Calculated properties

With PET-OMat-S (machine-learned potential), we obtain for Ti₄TaCrSi₄ (space group P3m1, no. 156) a softest optical mode frequency at q = 0 (negative if unstable) of -79.00 cm-1.
With DFT-LDA, we obtain for MnIrCoAl (space group P4/nmm) a magnetization M of 1.0 μB/atom.
With r²SCAN, we obtain for Ba3SnS4 (space group P4/mmm) a volume per atom of 31 Å^3/atom.
With r2SCAN+D3(BJ), we obtain for C₁₀H₁₀I₄N₂Pt (space group C2/m, no. 12) a volume per atom of 14 Å^3/atom.
With r2SCAN+SOC, we obtain for InPd₆Te (space group P4/mmm, no. 123) a volume per atom of 16 Å^3/atom.
Calculations on Pd₅AuC₂ (space group C2, no. 5) (cell parameters taken from NiPd₅C₂) with GGA-PBEsol yield a DOS near EF (about ±0.2 eV) of 0.315 states/eV per atom.
Calculations on Cu3BrI2 (space group Imm2) with HSE yield a theoretical bandgap of 2.5 eV.
With HSE, we obtain for Mo₄PtNi (space group P2/m, no. 10) a DOS near EF (about ±0.4 eV) of 0.619 states/eV per atom.
Calculations on AlB₃P₄ (space group R3m, no. 160) with HSE yield a theoretical smallest direct gap of 2.210 eV.
With r²SCAN, we obtain for scheelite-type CaMoO4 (space group I41/a) (at 4 GPa) a volume per atom of 12 Å^3/atom. Experiment gives CaMoO4 (I41/a) at ambient pressure a volume of 12.98 Å³/atom (diffraction).
With r²SCAN, we obtain for Cd₂ZnS₂Te (space group P3m1, no. 156) (+1.5% [11̄00] uniaxial strain) an a-axis length of 4.224 angstrom, a unit-cell edge length c of 10.43 angstrom, a volumetric mass density of 5.020 g cm⁻³, a mean nearest-neighbour (NN) spacing of 2.532 angstrom, a shortest S–X distance (X in the first shell) of 2.486 angstrom and a longest S–neighbour distance in the first coordination sphere of 2.567 angstrom.
Calculations on C₃H₃N₃S₃ (space group P1̄, no. 2) (at 2 GPa) with HSE12s yield a theoretical smallest direct gap of 2.940 eV.
Calculations on CdAl₄Sb₄Se (space group R3m, no. 160) (-2.4% [112̄0] uniaxial strain) with GGA-PBEsol yield a volume per atom of 29 Å^3/atom.
Calculations on AgInTeS (space group I2₁2₁2₁, no. 24) (+2% [100] uniaxial strain) with r²SCAN yield a longest Te–neighbour distance in the first coordination sphere of 2.806 angstrom and an average lateral strain of -0.775 %.
With MACE-MPA-0 (machine-learned potential), we obtain for Al5P4As (space group R-3m) an enthalpy of formation of -0.3 eV/atom.
With PET-OMat-S (machine-learned potential), we obtain for CePt (space group Cmcm) (+3.6% uniaxial strain along [100]) a strain energy of 4.696 meV per atom and a tension-positive uniaxial stress of 1.703 GPa.
Calculations on Co₂Pt₃ (space group R3̄m, no. 166) with PBEsol+DMFT yield a largest persistent d-electron local moment in the paramagnet of 1.277 μ_B, a maximum instantaneous local moment of a d shell of 1.801 μ_B and a quasiparticle mass enhancement of 2.533.
Calculations on CdTe with CHGNet 0.3.0 (machine-learned potential) yield a longitudinal wave speed cL in a polycrystal of 2.355 km s⁻¹, an isotropic aggregate VS of 0.654 km s⁻¹ and a Debye temperature (elastic) of 66.95 K. In experiments on CdTe (F-43m), the longitudinal speed of sound is 3.4 km/s (zincblende, 300 K), the transverse speed of sound is 1.7 km/s (zincblende, 300 K) and the Debye temperature is 160 K (cubic).
Calculations on ordered W₀.₆Mo₀.₄N (space group Cm, no. 8) (biaxial ε∥ = +1%, (001) plane) with r²SCAN yield a DOS near EF (about ±0.2 eV) of 0.521 states/eV per atom, a strain energy of 3.832 meV per atom and an avg. in-plane stress (+ = tension) of 6.235 GPa.
With PBEsol+DMFT, we obtain for ZrMnZn3Hg (space group R3m) (+1.6% uniaxial strain along [0001]) a theoretical bandgap of 0.0 eV.
Calculations on PdNiIn2Bi (space group P3m1) (+2.25% biaxial strain in the (10-10) plane) with PET-OMat-S (machine-learned potential) yield a volume per atom of 22 Å^3/atom.
With r²SCAN, we obtain for ZrRu₅Si₄ (space group P4/mmm, no. 123) an enthalpy of formation of -0.6 eV/atom.
Calculations on Lu₃Cu₃SeS₅ (space group P31m, no. 157) with r²SCAN yield a directionally averaged hole effective mass (harmonic mean) of 0.546 m0.
With rev-vdW-DF2, we obtain for ZnSeO₄ (space group I4₁/a, no. 88) (-0.75% [100] uniaxial strain) an onset energy of strong light absorption (abs. coeff. 10/μm) of 3.515 eV, a reflectance (589 nm) of 13.63 %, a real part of the complex refractive index at 589 nm of 2.171, an extinction coefficient k at 589 nm of 0.000, a real part of the complex refractive index at 193 nm of 2.130 and an extinction coefficient k at 193 nm of 0.546.